DFT results

crystal	space group	system	theory	remark	result	measured
MoSi2-type Ti2Pd	I4/mmm	+2.25% shear strain between [100] and [001]	EAM (force field)	-	E(ε) − E(0) 2.155 meV/atom; σ$_{shear}$ 1.784 GPa	-
TiSn$_3$SSe$_7$	P3m1	P = 1 GPa	HSE06+D3(BJ)	-	calculated E$_g$ (direct) 0.962 eV	-
Ti$_3$WCu$_2$	P4/mmm	-	PBEsol	-	single-crystal elastic constant C33 173.9 GPa; single-crystal elastic constant C44 72.21 GPa; isotropic Poisson ratio (VRH) 0.354; aggregate compressional wave velocity V$_P$ 5.094 km s⁻¹; v$_t$ (polycrystal) 2.418 km s⁻¹; Debye temperature (elastic) 331.3 K	-
KSmSe$_2$	R$\bar{3}$m	+2% uniaxial strain parallel to [11$\bar{2}$0]	PBEsol	-	net magnetic moment μ 1.25 Bohr magnetons per atom	-
Ru$_3$PtNiAl$_5$	P4mm	-	OFR2	-	atomic volume 13.1 Å³ per atom	-
Ti$_4$SnS$_{10}$	C2/m	+3.6% equibiaxial strain in (001)	PET-MAD-S 1.6+D3(BJ) (machine-learned potential)	-	E(ε) − E(0) 13.85 meV/atom; mean in-plane stress (negative in compression) 2.798 GPa	-
BeZn3Se4	I-42m	-	PBEsol	-	lattice constant a 5.513 Å; c-axis length 11.00 Å; ρ 5.177 g cm⁻³; avg. NN distance r$_{NN}$ 2.314 Å	-
MgHg$_4$Zn$_2$Se$_7$	Imm2	-	SevenNet-l3i5+D3(BJ) (machine-learned potential)	-	atomic volume 27.0 Å³ per atom	-
NbPt4Se8Te2	P3m1	+2.4% biaxial strain in the (0001) plane	r²SCAN	-	electronic density of states near the Fermi level (within about 0.4 eV) 0.341 states/eV per atom	-
CaAl$_2$Bi$_2$	P6$_3$/mmc	using the CaIn$_2$Bi$_2$ cell parameters	r²SCAN	-	avg. NN distance r$_{NN}$ 2.913 Å; mean distance d$_{avg}$ of the 4 nearest atoms from the Al site 2.843 Å	-
Cs2RuCl2Br4	I4/mmm	-	PBEsol	-	electronic density of states near the Fermi level (within about 0.2 eV) 0.703 states/eV per atom; spin polarization around the Fermi energy -99.89 %; largest single-site spin moment (m$_{max}$) 1.379 Bohr magnetons	-
Nb$_3$Se$_4$	P6$_3$/m	-	PBEsol	-	K$_0$ 85 GPa	-
Sn$_3$S$_2$Se$_4$	P3m1	-	PET-MAD-S 1.6+D3(BJ) (machine-learned potential)	-	G$_H$ 19.78 GPa; Young's modulus (Voigt–Reuss–Hill average) 50.47 GPa; single-crystal elastic constant C11 113.0 GPa; single-crystal elastic constant C12 41.37 GPa; single-crystal elastic constant C13 14.49 GPa; single-crystal elastic constant C33 35.47 GPa	-
Sc$_3$CoPt$_2$	P4/mmm	-	LDA (VWN)	-	electronic density of states near the Fermi level (within about 0.2 eV) 0.631 states/eV per atom; spin polarization around the Fermi energy -4.65 %; largest single-site spin moment (m$_{max}$) 0.372 Bohr magnetons	-
hexagonal mercuric oxide	-	+2% uniaxial strain parallel to [11$\bar{2}$0]	r2SCAN+D3(BJ)	doubtful: two programs disagree under rev-vdW-DF2	atomic volume 16.3 Å³ per atom	unstrained HgO (Imm2): volume 16.13 Å³/atom (diffraction)
CeCoNiAs$_2$	P4/nmm	-	MACE-MPA-0 (machine-learned potential)	-	atomic volume 16.3 Å³ per atom	-
LiHg$_2$InS$_4$	Pmn2$_1$	-	HSE06	-	calculated electronic band gap 1.88 eV	-
Rh$_3$NiGa$_2$	P$\bar{3}$m1	-1% uniaxial strain parallel to [1$\bar{1}$00]	PBEsol	-	electronic density of states near the Fermi level (within about 0.2 eV) 0.930 states/eV per atom; spin polarization around the Fermi energy -22.35 %; largest single-site spin moment (m$_{max}$) 0.467 Bohr magnetons; E(ε) − E(0) 0.808 meV/atom; uniaxial tensile stress (negative in compression) -1.966 GPa	-
BaSrTiRuO$_6$	F$\bar{4}$3m	+4.5% strain along the [111] axis, no transverse cell relaxation	PET-OMat-S (machine-learned potential)	-	E(ε) − E(0) 21.27 meV/atom; uniaxial tensile stress (negative in compression) 11.49 GPa	-
Ti$_3$Pd$_5$	P4/mmm	+1.2% uniaxial strain parallel to [100]	PET-OMat-S (machine-learned potential)	-	E(ε) − E(0) 0.087 meV/atom; uniaxial tensile stress (negative in compression) 0.151 GPa	-
ScPo	P63/mmc	-	PBEsol	-	atomic volume 27.0 Å³ per atom	volume 26.50 Å³/atom (diffraction)
Mn2RuC6N6	P-31m	-	r²SCAN	-	largest single-site spin moment (m$_{max}$) 4.487 Bohr magnetons	-
Ba$_4$Pt	Pm$\bar{3}$m	(001) plane strained biaxially by +1.5%, remaining dimensions unchanged	HSE06	-	calculated electronic band gap 0.00 eV	-
WPt$_5$	P$\bar{6}$2m	-	r²SCAN	-	atomic volume 15.3 Å³ per atom	-